Calculated properties

- rhombohedral Ta₅C₃P₂ in R3̄m, -1.5% [0001] uniaxial strain: PET-OMat-S (machine-learned potential) volume 13.0 Å³/atom
- IrGe in Pnma, at 12 GPa: LDA computed band gap Eg 0.00 eV [lab value: IrGe (Pnma) at ambient pressure: band gap 0 eV (a metal, no gap)]
- MgNi2B2 in I4/mmm: LDA average DOS within approximately ±0.2 eV of the Fermi level 0.530 states/eV per atom
- C12H12N2Te2 in P-1, +1.5% uniaxial strain along [001]: PET-OMAD-S+D3(BJ) (machine-learned potential) strain energy 0.088 meV/atom, tension-positive uniaxial stress 0.165 GPa
- monoclinic Sr₂CdGeN in P2₁/m, -3% (001) biaxial strain: LDA average DOS within approximately ±0.2 eV of the Fermi level 0.420 states/eV per atom
- Cd3SbCl3 in Pm-3m: LDA enthalpy of formation -0.71 eV atom⁻¹
- orthorhombic MnCoC₂ in Amm2, at 6 GPa: r2SCAN bulk modulus 287 GPa
- MnFePtNi5 in Amm2, +1% uniaxial strain along [100]: r2SCAN average DOS within approximately ±0.2 eV of the Fermi level 0.456 states/eV per atom, spin polarisation of the electronic states near the Fermi level -39.32 %, maximum local spin moment 3.687 μB